DFT results

MnFeF5 [Pnma] was studied in r2SCAN+U, where its magnetic moment per atom equals 0.00 μB per atom.

As measured, NO2 (P21/c) has a volume of 13.54 Å³/atom (228 K, diffraction). NO2 [Pbca, #61] was studied in the learned potential PET-MAD, at its own relaxed structure and not DFT's, where its volume V after geometry optimisation with a machine-learned force field equals 14.39 Å³/atom, its MLIP formation energy (MLIP-relaxed structures) equals -0.170 eV/atom and its MLIP energy above competing phases (MLIP-relaxed structures) equals 7 meV/atom.

Within r²SCAN, the (010) surface of VYO4 [P2_1/c, #14] is found to have a specific surface energy of 0.56 J m-2.

Within r2SCAN+rVV10, HfFe3Ag2As4 [R-3m] is found to have a volumetric mass density of 8.24 g/cc, an energy above the convex hull of competing phases of 150 meV/atom, an energy of cohesion of 4.17 eV/atom and a density of states at the Fermi energy of 0.37 per eV per atom.

Within r2SCAN+rVV10, PdNi4 [Cm, #8] is found to have a largest atom-resolved magnetic moment of 0.91 μ_B, a saturation magnetization of 0.69 T, a magnitude of the spin polarisation P at the Fermi energy of 77 % and an energy of the lowest non-ferromagnetic order relative to the ferromagnetic state of 22 meV per magnetic atom.

InCoTeO5 [P-1, #2] was studied in r2SCAN+U+rVV10, where its volume equals 12.1 Å³/atom.

Ti2GeWN6 [P-1] was studied in r²SCAN, where its formation energy from the elements equals -0.92 eV/atom.

Within r²SCAN, Al2AuCr [Pmmn, #59] is found to have a formation energy from the elements of -0.34 eV/atom.

TiCuS2 [R3m, #160] (spin polarisation off) was studied in r2SCAN+rVV10, where its theoretical E_g equals 0.00 eV.

Within r2SCAN+rVV10, CaSbAs2 [P-1, #2] is found to have a magnetic moment per atom of 0.00 μB per atom.

Within r²SCAN, Zr2N [P-1, #2] (spin polarisation off) is found to have a volume of 16.1 Å³/atom.

Al4Cu2NiMn [R-3m, #166] was studied in r²SCAN, where its magnetic moment per atom equals 0.53 μB per atom.

When BiS2 (monoclinic high-pressure phase, C2/m) is measured, the band gap is 1.1 eV (powder, UV-Vis-NIR spectroscopy). Within G0W0 with spin-orbit coupling, BiS2 [Cmc21] is found to have a theoretical E_g of 1.05 eV.

MgZrSnO4 [Pnma] was studied in r2SCAN+rVV10, where its theoretical minimum vertical gap between the valence and conduction bands equals 2.79 eV.

The (001) surface of Fe2LiGe [Pmmn, #59] was studied in r²SCAN, where its specific surface energy equals 0.93 J m-2.

Within r²SCAN, Ni4Nb4TaP4 [I4/m, #87] is found to have a bulk modulus of 231 GPa.

CrMnZnTe3 [Imm2, #44] was studied in r2SCAN+rVV10, where its volume equals 29.5 Å³/atom.

Within r2SCAN+rVV10, InAl3O6 [C2/c] is found to have a volumetric mass density of 4.66 g/cc, an energy above the convex hull of competing phases of 45 meV/atom and an energy of cohesion of 6.06 eV/atom.

In experiments on MnB2 (P6/mmm), the saturation moment per atom is 0.19 μB (per Mn atom, corrected for Mn3B4 impurity). MnB2 [P6/mmm, #191] was studied in revTPSS, where its magnetic moment per atom equals 0.00 μB per atom.

CoKO2 [P4/nmm, #129] was studied in HSE06, where its largest atom-resolved magnetic moment equals 2.76 μ_B, its saturation magnetization equals 0.00 T and its energy of the lowest non-ferromagnetic order relative to the ferromagnetic state equals -100 meV per magnetic atom.

Within r²SCAN, Mn5Ba2N5 [I4/m, #87] is found to have a bulk modulus of 67 GPa.

The (001) surface of ZrSe2S [P2_1/m, #11] was studied in r2SCAN+rVV10, where its E_vac − E_VBM equals 5.54 eV.

Within GGA-PBEsol, FeLiAs [P4/nmm, #129] is found to have a magnetic moment per atom of 0.00 μB per atom.

Within r2SCAN+rVV10, Mo13P3N12 [P-62m, #189] (spin polarisation off) is found to have a theoretical E_g of 0.00 eV.

FeCuRb2Cl6 [Fm-3m, #225] was studied in HSE06+D3, where its magnetic moment per atom equals 0.00 μB per atom.

CrP2O7 [P2_1/c, #14] was studied in r2SCAN+U, where its formation energy from the elements equals -2.30 eV/atom.

Cr5Ge [P4_2/mmc, #131] was studied in r²SCAN, where its volume equals 11.9 Å³/atom.

AlIrH6 [P312, #149] was studied in HSE06, where its theoretical minimum vertical gap between the valence and conduction bands equals 5.06 eV and its theoretical fundamental gap including spin–orbit effects equals 3.83 eV.

Within r²SCAN, W3AlN5 [Pmn2_1, #31] is found to have a formation energy from the elements of -0.74 eV/atom.

Sr2MgWO6 [I4/m] was studied in r²SCAN, where its formation energy from the elements equals -3.02 eV/atom.

Ni2O5S [I4_1/amd, #141] was studied in r2SCAN+U, where its formation energy from the elements equals -1.38 eV/atom.

The (111) surface of BeAl2O4 [Pnma] was studied in r²SCAN, where its specific surface energy equals 1.99 J m-2.